Compound; Symmetry; Case; Method; Remark; Result; lab value
MgHg2; I4/mmm; neutral H interstitial, 27-atom cell, Hg-rich; SevenNet-0 (machine-learned potential); doubtful: it relaxed to a cell whose proportions differ from the given one's by over 8%; defect formation energy 0.5 eV; -
Zr₈CN₇; C2/m, No. 12; point defect B_N (site 3 of 4), 7.14% B substitution; PBE; -; "lattice constant a 21.47 Å; lattice constant b 3.270 Å; lattice constant c 5.671 Å; mean distance from the doped site to its 6 nearest neighbours 2.320 Å; change in volume per atom 1.202 %"; -
ordered In₀.₅Ga₀.₅S; P6₃mc, No. 186; -; rVV10; -; "hole mass (harmonic mean over directions) 0.217 m_e; shear modulus (Hill average) 17.23 GPa; Young's modulus (Hill average) 43.93 GPa; elastic constant C11 83.00 GPa; elastic constant C12 25.83 GPa"; -
monoclinic Cr5Te8; C2/m; -; HSE06; -; largest spin moment on one atom 3.290 μB; -
half-Heusler ScPdSb; -; (110) face, 4.4 Å thick; HSE06; -; ionization potential 4.1 eV; -
tantalum carbide; P6₃mc, No. 186; point defect P_C (site 1 of 2), 1 out of 16; PBE; doubtful; substitution energy 0.9 eV; -
Na3Bi; Fm-3m; (110) surface, 16.1 Å film; HSE06; -; ionization potential 3.4 eV; -
MnFeNi; Pmmm, No. 47; -; MEAM (force field); -; "shear modulus (Hill average) 62.10 GPa; Young's modulus (Hill average) 165.6 GPa; Poisson's ratio (Hill average) 0.333; longitudinal speed of sound in a polycrystal 5.586 km/s; transverse speed of sound in a polycrystal 2.793 km/s; elastic Debye temperature 409.9 K"; MnFeNi (alloy, Fm-3m): shear modulus 76.1 GPa (293 K)
PtAl4; I4/m; -; PBEsol; -; "lattice constant a 6.202 Å; lattice constant c 3.957 Å; density 6.611 g/cm³; mean distance to the nearest neighbour 2.731 Å; shortest distance between two atoms 2.731 Å"; -
Ta₂Si₃C₅; I4̄m2, No. 119; -; MACE-MPA-0 (machine-learned potential); -; "shear modulus (Hill average) 44.60 GPa; Young's modulus (Hill average) 122.6 GPa; elastic constant C11 295.4 GPa; elastic constant C12 65.16 GPa; elastic constant C13 122.6 GPa; elastic constant C33 258.9 GPa"; -
ordered Hg₀.₅Zn₀.₅Se; R3m, No. 160; (112̄0) face, 4.1 Å thick; LDA; -; computed band gap 1.7 eV; -
tin disulfide; Fd3̄m, No. 227; (001) face, 7.8 Å thick; HSE06@PBE; -; electron affinity 4.6 eV; SnS2 (2H polytype, hexagonal layered, P-3m1): electron affinity 4.16 eV (single crystal, (001) face, 300 K, IPES and XPS secondary electron cut-off)
delta3-molybdenum mononitride; -; point defect V_N⁰ (site 2 of 2), 32-site supercell; PBEsol; -; density of states within about 0.4 eV of the Fermi level 0.439 states/eV per atom; -
AlGa₂As₃; Cmc2₁, No. 36; -; PBEsol; -; "hole mass (harmonic mean over directions) 0.156 m_e; shear modulus (Hill average) 39.87 GPa; Young's modulus (Hill average) 100.8 GPa; Poisson's ratio (Hill average) 0.264; Vickers hardness (empirical estimate) 6.020 GPa"; -
InGaSe2; Pm; sheet, 1 layer; PET-OMat-S+D3(BJ) (machine-learned potential); -; energy of formation -0.4 eV per atom; -
FeNi; R3̄m, No. 166; (112̄0) face, 5.0 Å thick; PBE; -; surface energy 2.2 J/m²; -